Simulation summary

| Compound | Space group | Case | Method | Result | experimental value |
|---|---|---|---|---|---|
| Ge2PoO6 | C2/c | spin polarisation off | r2SCAN+rVV10 | density 7.43 g/cm³; E_coh 4.69 eV atom⁻¹ | - |
| CoMnFeO3F | Pnma | - | r2SCAN+U | atomic volume 11.5 Å3/atom | - |
| BiSCl | P3m1 | - | r2SCAN+D4 | atomic volume 28.4 Å3/atom | BiSCl (Pnma): volume = 25.33 Å³/atom (diffraction) |
| LiMgPdSn-type FeCoRuSi | - | - | r2SCAN meta-GGA | maximum atomic magnetic moment μ_max 3.13 μB; net magnetization 1.22 T; modulus of the electron spin polarization P(EF) 91 %; energy of the lowest non-ferromagnetic order relative to the ferromagnetic state 99 meV per magnetic atom | saturation moment per atom = 1.2 μB (5 K, isothermal magnetisation) |
| RaBaBr4 | I4_1/amd | - | r2SCAN+rVV10 | formation energy per atom -2.51 eV atom⁻¹ | - |
| NaInF4 | P2_1/c | - | HSE06 hybrid DFT | calculated Eg (direct) 6.71 eV; density 4.01 g/cm³ | - |
| LiMgPdSn-type MnCoNiAl | - | - | HSE06 hybrid DFT | atomic volume 12.1 Å3/atom | - |
| PI5 | P6_3/mmc | - | HSE06+D3 | calculated electronic band gap 0.00 eV | - |
| Na3FeO4 | C2/m | - | r2SCAN+U | atomic volume 10.8 Å3/atom | - |
| β-Al2TiO5 | Cmcm | - | HSE06 hybrid DFT | calculated Eg (direct) 5.10 eV; density 3.74 g/cm³; energy relative to competing phases 18 meV atom⁻¹ | density = 3.73 g/cm³ (tielite (pseudobrookite type)) |
| LuAgMgTe3 | R3m | - | HSE06 hybrid DFT | calculated Eg (direct) 2.65 eV | - |
| Pr4Co3O10 | I4/mmm | - | r2SCAN+U | formation energy per atom -2.65 eV atom⁻¹ | - |
| BiCdS2Cl | Pnma | - | r2SCAN+rVV10 | density 5.92 g/cm³; energy relative to competing phases -31 meV atom⁻¹; E_coh 3.11 eV atom⁻¹ | - |
| VPd2Be2 | P4mm | - | r2SCAN meta-GGA | density 7.97 g/cm³; energy relative to competing phases 63 meV atom⁻¹; E_coh 4.49 eV atom⁻¹; electronic density of states at the Fermi level N(EF) 0.36 per eV per atom | - |
| Ba2YCuO5 | Cmcm | - | r2SCAN meta-GGA | formation energy per atom -2.54 eV atom⁻¹ | - |
| ZnMn2F6 | C2/m | - | HSE06 hybrid DFT | magnetic moment 0.56 μ_B/atom | - |